{"compound": "BiScO3(10-10)", "space_group": "#161", "method": "DFT (r2SCAN)", "surface energy [J/m²]": 1.02}
{"compound": "NiCuIn3", "space_group": "P3m1", "method": "r2SCAN+rVV10", "density [g/cm³]": 8.62, "energy above competing phases [meV/atom]": 17, "cohesive energy [eV/atom]": 3.53, "states at Fermi level [per eV per atom]": 0.20}
{"compound": "V8Fe23CuB32", "space_group": "#25", "system": "non-spin-polarized", "method": "DFT (r2SCAN)", "volume [Å³ per atom]": 8.0}
{"compound": "WAlB MAB phase", "method": "DFT (r2SCAN)", "density [g/cm³]": 10.65, "energy above competing phases [meV/atom]": -19, "cohesive energy [eV/atom]": 6.24, "states at Fermi level [per eV per atom]": 0.19}
{"compound": "W3TeF16", "space_group": "P1", "method": "DD-RSH-CAM with spin-orbit coupling", "calculated excess of the least direct gap over the band gap by DD-RSH-CAM [eV]": 0.08}
{"compound": "Tl2TeO3", "space_group": "Pban", "method": "hybrid DFT (HSE06)", "calculated band gap [eV]": 2.91}
{"compound": "Sn2GeO6", "space_group": "#136", "method": "hybrid DFT (HSE06)", "calculated least direct gap [eV]": 3.03, "calculated band gap with spin-orbit coupling [eV]": 3.03, "density [g/cm³]": 6.78, "energy above competing phases [meV/atom]": 29}
{"compound": "PbInTeI", "space_group": "C2/m", "method": "rev-vdW-DF2", "formation energy [eV per atom]": -0.41}
{"compound": "Ba2Ru2Cu4P5", "space_group": "#123", "method": "DFT (r2SCAN)", "density [g/cm³]": 6.18, "energy above competing phases [meV/atom]": 22, "cohesive energy [eV/atom]": 4.48, "states at Fermi level [per eV per atom]": 0.41}
{"compound": "Sc4Nb4F27(100)", "space_group": "#2", "method": "DFT (r2SCAN)", "surface energy [J/m²]": 0.60}
{"compound": "Zn2SnSiN4", "space_group": "#31", "method": "hybrid DFT (HSE06)", "calculated least direct gap [eV]": 2.56, "calculated band gap with spin-orbit coupling [eV]": 2.56}
{"compound": "La3Ni2RuAl3", "space_group": "P-62m", "system": "(10-10) surface, no spin", "method": "DFT (r2SCAN)", "work function [eV]": 2.61}
{"compound": "TaO2F", "space_group": "#127", "experimental value": "TaO2F (perovskite-type with empty A site, Pm-3m): band gap 4.1 eV (powder, diffuse reflectance)", "method": "hybrid DFT (HSE06)", "calculated least direct gap [eV]": 4.84}
{"compound": "ZnHfTa2O8", "space_group": "C2/c", "system": "(010) surface, against: SiC", "method": "DFT (r2SCAN)", "semilocal ionisation energy [eV]": 7.62, "semilocal electron affinity [eV]": 3.09}
{"compound": "Li4Cd2Sn2SeS7", "space_group": "#1", "method": "r2SCAN+rVV10", "bulk modulus [GPa]": 28}
{"compound": "Bi4In2S9", "space_group": "P-3c1", "method": "r2SCAN+rVV10", "elongation of the equilibrium shape": 1, "flatness of the equilibrium shape": 1.11, "share of the equilibrium shape on its main form of face [%]": 32, "mean surface energy of the equilibrium shape [J/m²]": 0.41, "formation energy of a 5 nm particle [eV per atom]": -0.411, "sphericity of the equilibrium shape": 0.92}